rSCAN predicts that the (110) surface plane of B3 MgSe (8.4 Å thick film) has an E_vac − E_VBM of 6.58 eV.

PBE+D3(BJ) gives MgZnAl4O8 (space group F-43m) (remark: doubtful: it includes the strain energy of another functional's geometry) an energy relative to the composition-weighted average of ZnAl2O4 and MgAl2O4 in their Fd-3m forms of -1.587 meV/atom.

DFT (PBEsol) gives a (110) film of NiAg (about 8 Å thick, with Li for the outermost Ag) a ⟨d_NN⟩ of 2.475 Å, a vertical height h between the lowest and highest atoms of 7.202 Å and a minimum distance d_min from a substitution site to any atom in the rest of the slab of 2.514 Å.

DFT-LDA predicts that Ba2HfZrO6 (space group P4/mmm) has a theoretical E_gap of 3.13 eV.

SCAN predicts that CsGaS2-mC16 (space group C2/c) has a reciprocal of the direction-averaged inverse hole effective mass of 2.158 m_0.

DFT (PBEsol) predicts that LaAlFe2O6 (space group R32) has an E_form of -2.12 eV/atom.

DFT (PBEsol) predicts that ordered ZnTe0.5Se0.5 (space group P-4m2) (remark: doubtful) has a ⟨ε_∞⟩ of 8.393.

DFT-LDA gives Cs3BiAs2F18 (space group P-3) a conduction-band effective mass of 2.17 m_0.

DFT-LDA predicts that the (11-20) surface of GaAlSb2 (space group R3m) (8.8 Å film) has an E_surf of 0.68 J/m².

vdW-DF-cx gives a selenium-on-arsenic substitution in ordered AlSb0.5As0.5 (space group P-4m2) (sublattice concentration 1/8) (remark: doubtful: it includes the strain energy of another functional's geometry) an energy of substitution of 0.45 eV.

DFT (PBEsol) predicts that a neutral missing niobium atom (next to 1 C and 5 N) in Nb5CN4 (space group I4/m) (30-site supercell) has a density of states N(E) averaged over approximately E_F ± 0.4 eV of 0.345 states/eV per atom.

When Bi2O2Se (I4/mmm) is measured, the ionisation energy is 5.1 eV (n-type, valence band level). DFT (PBEsol) predicts that the (101) surface plane of Bi2O2Se (space group I4/mmm) (7.4 Å thick film) has an E_vac − E_VBM of 4.78 eV.

r2SCAN meta-GGA predicts that the neutral hydrogen interstitial in FeSi-type CrSi (32-site supercell) has a density of states N(E) averaged over approximately E_F ± 0.4 eV of 0.655 states/eV per atom, a spin polarization near the Fermi level of 34.86 %, a net spin magnetization integrated over the cell of 17.81 μ_B and a maximum site-projected spin moment of 1.273 μ_B.

As measured, MnP (Pnma) has a net moment of 0.645 μB/atom (roughly, in the ferromagnetic phase, which becomes helical below 50 K). DFT (PBE) gives orthorhombic MnP a magnetic moment per atom of 0.70 Bohr magnetons per atom.

HSE06@PBE predicts that the (11-20) surface plane of PbSnO2 (space group R3m) (3.8 Å thick film) has an electron affinity (EA) of 2.25 eV.

r2SCAN meta-GGA gives the (11-20) surface plane of GaAlPAs (space group P3m1) (9.8 Å thick film) a ⟨d_NN⟩ of 2.368 Å, a slab thickness d between the centres of the outermost atoms of 8.419 Å and a shortest interatomic contact of 2.286 Å.